MgBr2 (space group Fm-3m); GAM; cell volume per atom: 28 A^3/atom
4H-SiC; evGW@r2SCAN; theoretical band gap: 3.4 eV; vs experiment: band gap = 3.27 eV (4H, 298 K)
GaLaTeSe (space group Pm); PET-MAD-S 1.6 (machine-learned potential); cell volume per atom: 28 A^3/atom
TaMnSe3 (space group P2_1/m), at 2 gigapascals; HSEsol; magnetic moment: 0.0 μB per atom
Nb2WTaSi4As4 (space group I4mm); r2SCAN; cell volume per atom: 16 A^3/atom
MnK2S2 (space group Ibam), under uniaxial strain of -0.75% in the [100] direction; r2SCAN; cell volume per atom: 27 A^3/atom; vs experiment: unstrained MnK2S2 (Ibam): volume = 27.06 Å³/atom (diffraction)
Al4Ga3InAs8 (space group R3m); MACE-MPA-0+D3(BJ) (machine-learned potential); lowest zone-center optical phonon frequency (negative if imaginary): 28.50 1/cm
beta-Li3N (space group P63/mmc), +4.5% shear strain between [11-20] and [1-100]; LDA; theoretical Eg^dir: 2.105 eV
MoF6 (space group P-31m), at 2 gigapascals; HSE06+D3; theoretical Eg^dir: 6.022 eV
TiTa2HfO8 (space group P2/m); MACE-MPA-0 (machine-learned potential) (remark: without LO-TO splitting); highest Γ-point phonon frequency: 662 1/cm
C6H9NO4S (space group P21/c); r2SCAN+D3(BJ); theoretical band gap: 4.0 eV
FeMo4 (space group I4/m); r2SCAN; cell volume per atom: 15 A^3/atom
YLiO2 (space group P63/mmc); r2SCAN; formation energy: -3.1 eV per atom
SbNS2F6 (space group C2/m), at 2 GPa; LDA; theoretical band gap: 2.0 eV
ZnSiO3 (space group Ibam), under uniaxial strain of -2% in the [001] direction; MS1; strain energy Es: 3.354 meV atom⁻¹; σ (uniaxial, tension positive): -3.731 GPa
WS2 (space group P-6m2), (0001) in-plane biaxial strain of -0.75%; HSE06+D3; effective mass of electrons: 0.51 mₑ
Ni2PdPtMn2 (space group P4/mmm); r2SCAN+SOC; magnetic moment: 1.7 μB per atom
NbWMo2Co12 (space group P-6m2); r2SCAN; average DOS within approximately ±0.4 eV of the Fermi level: 0.632 states/eV per atom; electron spin polarization in an energy window around EF: -4.31 %; maximum spin magnetic moment on a single atom: 0.598 Bohr magnetons
Zn2PbO3 (space group Immm); optB88-vdW; incompressibility: 129 GPa
AlNF (space group C2/m); HSE06; theoretical Eg^dir: 1.624 eV; hole effective mass (harmonic mean over directions): 0.528 mₑ
SnNbMo2S8 (space group Amm2), under uniaxial strain of -2.4% in the [001] direction; LDA; theoretical band gap: 0.0 eV
urea (CH4N2O), at 4 gigapascals; rVV10; cell volume per atom: 8 A^3/atom; vs experiment: CH4N2O (P-421m) at ambient pressure: volume = 9.11 Å³/atom (293 K, diffraction)
La2NTeF (space group C2/m); PET-MAD-S 1.6 (machine-learned potential); lowest zone-center optical phonon frequency (negative if imaginary): 53.26 1/cm
Li2SrSe2 (space group P-3m1); r2SCAN; incompressibility: 39 GPa